First-principles data

orthorhombic tungsten monoboride by PBEsol with spin–orbit coupling -> λ 0.68, relative contribution of the three lowest phonon branches to λ 43 %, superconducting critical temperature Tc 5.9 K, anisotropic Tc 6.2 K, superconducting transition temperature from the McMillan formula 6.7 K, Allen-Dynes superconducting critical temperature 6.9 K; vs observed: superconducting temperature = 2.8 K (by magnetic measurements)
B20 PtAl (P213) by r2SCAN with spin–orbit coupling (remark: The undoped crystal's own electrons and holes change the coefficient by 10 μV/K or more up to 10²¹ per cm³ at 300 K, up to 10²¹ at 600 K and up to 10²¹ at 900 K, and the second set's often at heavier doping and lower temperature too. Those values hang on the overlap, and on giving electrons and holes the same relaxation time. HSE06 gives these bands no gap) -> intrinsic Seebeck coefficient at 300 K 20 uV/K, intrinsic Seebeck coefficient at 600 K 34 uV/K, intrinsic Seebeck coefficient at 900 K 40 uV/K